crystal; space group; system; method; remark; formation energy per atom [eV per atom]; lab value
Hf3GeO8; P4/mmm; -; DFT-r2SCAN; -; -3.00; -
TiWPtAl; P4mm; -; SevenNet-l3i5 (machine-learned potential); -; -0.56; -
Pd3Ni3Zn2N2; P4mm; -; MACE-MPA-0 (machine-learned potential); -; -0.02; -
PbSiCSn; P3m1; -; rev-vdW-DF2; -; 0.59; -
Cu2ScGaO4; P-3m1; -; DFT-PBE; -; -1.83; -
Sr2BN2Br; R-3m; -; DFT-PBEsol; -; -1.49; -
AlGaSb2; P3m1; -; DFT-PBEsol; -; -0.10; -
TiSi2O6; C222; -; DFT-PBE; -; -2.78; -
SiSe2; I-42d; -; PBE+D3(BJ); -; -0.40; SiSe2 (Ibam): formation enthalpy = -0.61 eV/atom (298 K, thermochemical tables)
Ba2SnTiO6; Fm-3m; -; rSCAN; -; -2.99; -
Fe2VO3F3; Pmn21; -; PBE+U; -; -2.36; -
Li4CS6O; P31m; -; MACE-MPA-0 (machine-learned potential); -; -0.47; -
Si5C4Ge; R3m; -; r²SCAN+SOC; doubtful: it includes the strain energy of another functional's geometry; -0.05; -
HfZrTiS6; P3m1; -; PET-OMat-S (machine-learned potential); doubtful: it includes the strain energy of another functional's geometry; -1.44; -
AuCu4; R-3m; -; SCAN; doubtful: it includes the strain energy of another functional's geometry; 0.05; -
TaNb3P4; Cc; Cc ordering, 50% unlike pairs; PET-OMat-S (machine-learned potential); -; -0.97; -
NaCdBO3; C2/c; -; DFT-r2SCAN; -; -2.02; -
W3Ti2; C2/m; -; PET-MAD-S 1.6 (machine-learned potential); -; -0.11; -
HfTi2GeO8; Pmm2; -; MACE-MPA-0 (machine-learned potential); -; -2.94; -
NbZr3O8; Pmmm; -; DFT-PBE; doubtful: it includes the strain energy of another functional's geometry; -3.07; -
In2AlN2Sb; P3m1; -; SCAN; doubtful: it includes the strain energy of another functional's geometry; -0.39; -
Zn4SnSe5; R-3m; -; MACE-MPA-0 (machine-learned potential); -; -0.41; -
Ag9InSnBi; P3m1; -; AM05; -; 0.01; -
PtCoNi2Ge2Si2; Pm; -; PET-OMat-S (machine-learned potential); -; -0.40; -